## rhombohedral Al2PAs (R3m), +4.5% biaxial strain in the (0001) plane
GFN1-xTB (tight binding) results
V/N: 22.9 Å³ per atom

## trigonal GeSnS3Se (P3m1)
vdW-DF-cx results
remark: doubtful: the gap is so narrow that the bands may be crossed or inverted
calculated E_gap: 0.13 eV

## TiWNi2Si4 (P2/m), at 8 GPa
r2SCAN results
density of states within about 0.2 eV of the Fermi energy: 0.433 states/eV per atom

## trigonal TaNbN2 (P3m1), at 10 GPa
r2SCAN results
density of states within about 0.4 eV of the Fermi energy: 0.261 states/eV per atom

## cubic GeSn5N8 (F-43m)
PBEsol results
E_f: 0.06 eV atom⁻¹

## 24R-zinc sulphide (R3m), -1.5% biaxial strain in the (11-20) plane
Stillinger-Weber (force field) results
V/N: 19.5 Å³ per atom
measured: unstrained ZnS (8-layer polytype, P63mc): volume 19.71 Å³/atom (diffraction)

## trigonal WMoSe3Te (P3m1), -3.6% biaxial strain in the (0001) plane
r²SCAN+D3(BJ) results
V/N: 20.5 Å³ per atom

## GaAlN2 (P3m1)
GW (G0W0 from PBE) results
calculated E_gap: 4.53 eV

## rhombohedral Bi2Se3 (R-3m), +1% biaxial strain in the (0001) plane
LDA results
lowest zone-centre optic mode frequency (negative when imaginary): 45.74 cm⁻¹

## trigonal InGaSSe (P3m1), +3% biaxial strain in the (0001) plane
PBE+D3(BJ) results
remark: doubtful: the gap is so narrow that the bands may be inverted
hole effective mass (harmonic mean over directions): 0.119 m_0

## CaH2O2, isolated sheet, +0.75% biaxial strain in its plane
HSE06@PBE results
ionization energy: 6.37 eV

## CoNi2Si6 (I4/mmm)
PBEsol results
density of states within about 0.2 eV of the Fermi energy: 0.156 states/eV per atom

## trigonal PbHgTe2 (P3m1)
PBE results
electron band mass: 0.10 m_0

## rhombohedral ScInGa2O6 (R3), +2% uniaxial strain along [1-100]
PBEsol results
strain-induced change in total energy: 2.760 meV atom⁻¹
uniaxial tensile stress (negative in compression): 4.193 GPa

## trigonal Sn2S3Se (P3m1), on the lattice of W2S3Se
rev-vdW-DF2 results
density of states within about 0.2 eV of the Fermi energy: 0.478 states/eV per atom

## NaAg2BN2 (I4/mmm)
PET-OMat-S (machine-learned potential) results
E_f: 0.09 eV atom⁻¹